Computed values

Experimentally, LiF (Fm-3m) has a longitudinal speed of sound of 7.2 km/s (298 K), a transverse speed of sound of 4.31 km/s and a Debye temperature of 735 K (cubic). According to r2SCAN+D3, LiF (space group Fm-3m) has a longitudinal wave velocity vl of 7.70 km s⁻¹, a transverse acoustic velocity of 4.73 km s⁻¹ and a Debye temperature TD of 784 K.
When RuIn3 (P42/mnm) is measured, the Debye temperature is 258 K (single crystal, calorimetric, specific heat). At the RPBE level, the Ru-In compound RuIn3 (space group P4_2/mnm) shows a longitudinal wave velocity vl of 4.18 km s⁻¹, a transverse acoustic velocity of 2.41 km s⁻¹ and a Debye temperature TD of 276 K.
Experimentally, CuFeS2 (I-42d) has a longitudinal speed of sound of 4.72 km/s (tetragonal chalcopyrite, ceramic, 300 K, ultrasonic 5 MHz transducer), a transverse speed of sound of 2.536 km/s (tetragonal chalcopyrite, ceramic, 300 K, ultrasonic 5 MHz transducer) and a Debye temperature of 319 K (tetragonal chalcopyrite, ceramic, 300 K, from elastic constants, derived from ultrasonic sound velocities). According to optB88-vdW, CuFeS2 (space group I-42d) has a longitudinal wave velocity vl of 5.00 km s⁻¹, a transverse acoustic velocity of 2.29 km s⁻¹ and a Debye temperature TD of 292 K.
In the lab, Fe4LaSb12 (Im-3) shows a longitudinal speed of sound of 4.6 km/s (skutterudite, 298 K, 99% dense), a transverse speed of sound of 2.71 km/s (skutterudite, 298 K, 99% dense) and a Debye temperature of 315 K (skutterudite, 298 K, from elastic constants, 99% dense). According to vdW-DF3-opt2, filled skutterudite Fe4LaSb12 has a longitudinal wave velocity vl of 4.62 km s⁻¹, a transverse acoustic velocity of 2.72 km s⁻¹ and a Debye temperature TD of 316 K.
Experimentally, CdSnP2 (I-42d) has a Debye temperature of 264 K (chalcopyrite). According to vdW-DF3-opt2, cadmium tin phosphide chalcopyrite has a longitudinal wave velocity vl of 4.56 km s⁻¹, a transverse acoustic velocity of 2.44 km s⁻¹ and a Debye temperature TD of 273 K.
According to MS2, calcium magnesium silicide (CaMgSi) (space group Pnma) has a longitudinal wave velocity vl of 7.16 km s⁻¹, a transverse acoustic velocity of 4.49 km s⁻¹ and a Debye temperature TD of 519 K.
In the lab, NiF2 (P42/mnm) shows a longitudinal speed of sound of 6.147 km/s (rutile, 300 K, isotropic Hill average from single-crystal elastic constants, ultrasonic pulse), a transverse speed of sound of 3.088 km/s (rutile, 300 K, isotropic Hill average from single-crystal elastic constants, ultrasonic pulse) and a Debye temperature of 461.9 K (rutile, 300 K, from elastic constants, from Hill average sound velocities at room temperature, ultrasonic pulse). According to r²SCAN, rutile nickel(II) fluoride (space group P4_2/mnm) has a longitudinal wave velocity vl of 6.16 km s⁻¹, a transverse acoustic velocity of 2.97 km s⁻¹ and a Debye temperature TD of 435 K.
When YNiC2 (Cm) is measured, the Debye temperature is 582 K (calorimetric, relaxation calorimetry). According to r2SCAN+D3, YNiC2 (space group Amm2) has a longitudinal wave velocity vl of 7.27 km s⁻¹, a transverse acoustic velocity of 4.26 km s⁻¹ and a Debye temperature TD of 609 K.
In the lab, LaOs4Sb12 (Im-3) shows a Debye temperature of 270 K (single crystal, calorimetric, relaxation calorimetry). At the revPBE level, LaOs4Sb12 (space group Im-3) shows a longitudinal wave velocity vl of 4.23 km s⁻¹, a transverse acoustic velocity of 2.38 km s⁻¹ and a Debye temperature TD of 268 K.
In the lab, S (α, orthorhombic, Fddd) shows a Debye temperature of 250 K (40 K). According to revPBE+D3, cyclohexasulfur (sulfur) has a longitudinal wave velocity vl of 3.74 km s⁻¹, a transverse acoustic velocity of 2.35 km s⁻¹ and a Debye temperature TD of 274 K.
According to RPBE, LaAu2Ge2 (space group I4/mmm) has a longitudinal wave velocity vl of 3.41 km s⁻¹, a transverse acoustic velocity of 1.70 km s⁻¹ and a Debye temperature TD of 201 K.
When InSc3 (P63/mmc) is measured, the Debye temperature is 343 K (from elastic constants, sound velocity). At the r2SCAN+D3 level, hexagonal InSc3 (space group P6_3/mmc) shows a longitudinal wave velocity vl of 5.33 km s⁻¹, a transverse acoustic velocity of 3.13 km s⁻¹ and a Debye temperature TD of 365 K.
When KI (Fm-3m) is measured, the longitudinal speed of sound is 2.54 km/s (rock salt, single crystal, 298 K, Hill average of single-crystal constants, ultrasonic pulse), the transverse speed of sound is 1.375 km/s (rock salt, single crystal, 300 K, Hill average of single-crystal constants, ultrasonic pulse) and the Debye temperature is 132 K (limit as T approaches 0 K). At the BEEF-vdW level, rock salt potassium iodide shows a longitudinal wave velocity vl of 2.62 km s⁻¹, a transverse acoustic velocity of 1.48 km s⁻¹ and a Debye temperature TD of 132 K.
As measured, MnGa4 (Im-3m) has a Debye temperature of 389 K (cubic PtHg4 type, calorimetric, relaxation calorimetry). According to AM05, the Mn-Ga compound MnGa4 (space group Im-3m) has a longitudinal wave velocity vl of 5.45 km s⁻¹, a transverse acoustic velocity of 3.28 km s⁻¹ and a Debye temperature TD of 422 K.
At the BLYP level, YbFe2O4 (space group R-3m) shows a longitudinal wave velocity vl of 5.55 km s⁻¹, a transverse acoustic velocity of 2.76 km s⁻¹ and a Debye temperature TD of 392 K.
At the rev-vdW-DF2 level, tetradymite-type Sb2Te2Se shows a longitudinal wave velocity vl of 3.18 km s⁻¹, a transverse acoustic velocity of 1.87 km s⁻¹ and a Debye temperature TD of 190 K.
As measured, Ir (Fm-3m) has a longitudinal speed of sound of 5.32 km/s (polycrystal) and a Debye temperature of 425 K (A1). At the r²SCAN level, fcc Ir (space group Fm-3m) shows a longitudinal wave velocity vl of 5.58 km s⁻¹ and a Debye temperature TD of 444 K.
When KBr (Fm-3m) is measured, the longitudinal speed of sound is 3.032 km/s (NaCl structure, polycrystal, derived from elastic constants and density, VRH average), the transverse speed of sound is 1.695 km/s (isotropic speed) and the Debye temperature is 173 K (0 K). At the GGA-PBEsol level, NaCl-type potassium bromide shows a longitudinal wave velocity vl of 3.06 km s⁻¹, a transverse acoustic velocity of 1.70 km s⁻¹ and a Debye temperature TD of 167 K.
At the PBE+U level, ZnWO4 (space group P2/c) shows a longitudinal wave velocity vl of 5.05 km s⁻¹, a transverse acoustic velocity of 2.42 km s⁻¹ and a Debye temperature TD of 354 K.
In the lab, Os (P63/mmc) shows a longitudinal speed of sound of 5750 m/s (polycrystal, 293 K), a transverse speed of sound of 3340 m/s (hcp) and a Debye temperature of 500 K (compiled low-temperature limit). According to MS2, hcp osmium has a longitudinal wave velocity vl of 6.05 km s⁻¹, a transverse acoustic velocity of 3.57 km s⁻¹ and a Debye temperature TD of 491 K.
In the lab, Sb (R-3m) shows a longitudinal speed of sound of 3140 m/s (α-As type), a transverse speed of sound of 1800 m/s, or 1.8 km/s (α-As type) and a Debye temperature of 211 K (low-temperature value). According to LAK, rhombohedral antimony (remark: it relaxed far from the starting structure) has a longitudinal wave velocity vl of 2.34 km s⁻¹, a transverse acoustic velocity of 1.32 km s⁻¹ and a Debye temperature TD of 114 K.
In experiments on InSb (F-43m), the longitudinal speed of sound is 3.7 km/s, the transverse speed of sound is 1.91 km/s (293 K) and the Debye temperature is 207 K. At the PBE+D3 level, indium antimonide (InSb) shows a longitudinal wave velocity vl of 3.48 km s⁻¹, a transverse acoustic velocity of 1.88 km s⁻¹ and a Debye temperature TD of 190 K.
As measured, Sr2RuO4 (I4/mmm) has a Debye temperature of 465 K (300 K, from elastic constants by resonant ultrasound spectroscopy). At the SCAN level, K2NiF4-type distrontium ruthenate shows a longitudinal wave velocity vl of 6.63 km s⁻¹, a transverse acoustic velocity of 3.68 km s⁻¹ and a Debye temperature TD of 507 K.
Experimentally, NaI (Fm-3m) has a longitudinal speed of sound of 2.72 km/s (298 K), a transverse speed of sound of 1.518 km/s (NaCl structure, polycrystal, derived from elastic constants and density, VRH average) and a Debye temperature of 167 K (NaCl structure, 298 K, from elastic constants, from room-temperature elastic constants). At the r²SCAN level, B1 sodium iodide shows a longitudinal wave velocity vl of 2.88 km s⁻¹, a transverse acoustic velocity of 1.65 km s⁻¹ and a Debye temperature TD of 168 K.
In experiments on CdCr2Se4 (Fd-3m), the Debye temperature is 237 K (polycrystal, calorimetric, low-temperature heat capacity). At the BLYP level, cadmium chromium selenide spinel shows a longitudinal wave velocity vl of 4.19 km s⁻¹, a transverse acoustic velocity of 2.22 km s⁻¹ and a Debye temperature TD of 253 K.
Measurements on IrNb3 (Pm-3n) find a Debye temperature of 377 K (calorimetric, specific heat). According to RPBE, A15 IrNb3 has a longitudinal wave velocity vl of 5.57 km s⁻¹, a transverse acoustic velocity of 3.00 km s⁻¹ and a Debye temperature TD of 381 K.
In the lab, B6P (R-3m) shows a Debye temperature of 1160 K (boron carbide type, from elastic constants, sound velocities). According to revTPSS, B6P (space group R-3m) has a longitudinal wave velocity vl of 13.3 km s⁻¹, a transverse acoustic velocity of 8.57 km s⁻¹ and a Debye temperature TD of 1363 K.
As measured, CdF2 (Fm-3m) has a longitudinal speed of sound of 4.829 km/s (fluorite, 295 K, Hill average of single-crystal constants, ultrasonic pulse), a transverse speed of sound of 2.274 km/s (fluorite, 295 K, Hill average of single-crystal constants, ultrasonic pulse) and a Debye temperature of 322.7 K (fluorite, 295 K, from elastic constants, Hill average of single-crystal constants, ultrasonic pulse). According to revPBE+D3, fluorite cadmium fluoride (space group Fm-3m) has a longitudinal wave velocity vl of 4.59 km s⁻¹, a transverse acoustic velocity of 2.11 km s⁻¹ and a Debye temperature TD of 288 K.
When Ti3AlC2 (P63/mmc) is measured, the longitudinal speed of sound is 8.88 km/s (polycrystal, ultrasonic pulse-echo), the transverse speed of sound is 5.44 km/s (polycrystal, ultrasonic pulse-echo) and the Debye temperature is 760 K (from elastic constants, elastic measurements). At the OFR2 level, α-titanium aluminum carbide 312 shows a longitudinal wave velocity vl of 9.01 km s⁻¹, a transverse acoustic velocity of 5.62 km s⁻¹ and a Debye temperature TD of 792 K.
In experiments on EuIr2Si2 (I4/mmm), the Debye temperature is 270 K (single crystal, calorimetric, low-temperature specific heat). According to revPBE, europium iridium silicide (EuIr2Si2) (space group I4/mmm) has a longitudinal wave velocity vl of 4.78 km s⁻¹, a transverse acoustic velocity of 2.89 km s⁻¹ and a Debye temperature TD of 365 K.
In experiments on HfN (Fm-3m), the Debye temperature is 291 K (NaCl type, 298 K, diffraction, X-ray Debye-Waller factors). At the OFR2 level, rock salt hafnium nitride (space group Fm-3m) shows a longitudinal wave velocity vl of 6.03 km s⁻¹, a transverse acoustic velocity of 3.40 km s⁻¹ and a Debye temperature TD of 491 K.
Experiment gives KOs2O6 (Fd-3m) a Debye temperature of 280 K (β-pyrochlore). At the BLYP level, potassium osmium oxide (KOs2O6) (space group Fd-3m) shows a longitudinal wave velocity vl of 5.95 km s⁻¹, a transverse acoustic velocity of 3.48 km s⁻¹ and a Debye temperature TD of 463 K.